r2SCAN+rVV10 gives monoclinic Tl11AgSr12Br24Cl12 (Cm) a volume of 32.8 A^3/atom.

r²SCAN predicts that rhombohedral Zr19Te20 (zirconium telluride) (R3m) has a volume of 24.8 A^3/atom.

r²SCAN predicts that Mg2FeMoN4 (Pc) has a volume of 12.5 A^3/atom.

r2SCAN+rVV10 gives rhombohedral CrB6O12 (R-3) a volume of 11.3 A^3/atom.

HSE predicts that cubic HfO2 (Fm-3m) has a volume of 10.8 A^3/atom. Measurements on HfO2 (Fm-3m) find a volume of 11.15 Å³/atom (diffraction).

r²SCAN predicts that triclinic CuInMo2O8 (copper indium molybdenum oxide) (P-1) has a volume of 16.9 A^3/atom. In the lab, CuInMo2O8 (C2/c) shows a volume of 11.46 Å³/atom (diffraction).

r2SCAN+rVV10 gives trigonal MgIn4Sn2Te5I4 (P3m1) a volume of 36.0 A^3/atom.

r²SCAN predicts that monoclinic TiTa3Si2 (titanium tantalum silicide) (P21/m) has a volume of 16.2 A^3/atom.

HSE predicts that trigonal Ge7S3 (P-3) has a volume of 25.3 A^3/atom.

r²SCAN predicts that tetragonal Li-Ta-Al compound Li2TaAl5 (P4/mmm) has a volume of 16.0 A^3/atom.

HSE06+D3 predicts that cubic ordered Mg0.75Cd0.25Te (P-43m) has a volume of 32.4 A^3/atom.

HSE06+D3 predicts that SiSe (P21/c) has a volume of 23.3 A^3/atom.

r2SCAN+rVV10 predicts that trigonal K7Sc15S18 (potassium scandium sulfide) (P-3) has a volume of 24.8 A^3/atom.

r2SCAN+rVV10 predicts that orthorhombic LaTmSe3 (lanthanum thulium selenide) (Cmcm) has a volume of 26.7 A^3/atom.

HSE predicts that tetragonal Ba4Sr3O2(O2)5 (I4/mmm) has a volume of 16.6 A^3/atom.

r2SCAN+U gives orthorhombic Sc7W3O20 (scandium tungsten oxide) (P21212) a volume of 11.7 A^3/atom.

r²SCAN predicts that tetragonal Ti-Ta-Pt compound TiTaPt2 (P4/mmm) (spin-paired calculation) has a volume of 15.7 A^3/atom.

r²SCAN predicts that tetragonal Co-Cu compound Co3Cu4 (I4/mmm) has a volume of 11.2 A^3/atom.

r²SCAN predicts that rhombohedral SrTh3N4 (strontium thorium nitride) (R-3m) has a volume of 17.8 A^3/atom.

HSE predicts that MgZnGaS3Cl (P21/c) has a volume of 22.6 A^3/atom.

r²SCAN gives monoclinic CsHfAsSe (P21/m) a volume of 28.9 A^3/atom.

r2SCANh predicts that Li7BiS2 (C2/m) has a volume of 17.0 A^3/atom.

HSE gives tetragonal Ti2GeO6 (P42/mnm) a volume of 10.0 A^3/atom.

r2SCAN+rVV10 predicts that monoclinic (H3O)Cd(HCl)BrClF (C2/m) has a volume of 15.9 A^3/atom.

r2SCAN+U gives monoclinic Co7AuAs16O48 (C2/m) a volume of 10.1 A^3/atom.

r²SCAN predicts that orthorhombic Mg2CdAs2 (magnesium cadmium arsenide) (Ibca) has a volume of 24.2 A^3/atom.

r2SCAN+rVV10 gives RbPSeS2 (Immm) a volume of 27.6 A^3/atom.

HSE predicts that orthorhombic SrTh(BO3)2 (Pmc21) has a volume of 12.3 A^3/atom.

r²SCAN predicts that tetragonal Li2MgHfO4 (lithium magnesium hafnium oxide) (P-4m2) has a volume of 9.9 A^3/atom.

r²SCAN gives orthorhombic TaVO5 (tantalum vanadium oxide) (Pnma) a volume of 14.3 A^3/atom. As measured, TaVO5 (Pnma) has a volume of 16.19 Å³/atom (diffraction).

r²SCAN predicts that rhombohedral CaMgSe2 (calcium magnesium selenide) (R-3m) has a volume of 23.1 A^3/atom.

r²SCAN predicts that Zr36OsAu17C18 (P-6m2) has a volume of 16.9 A^3/atom.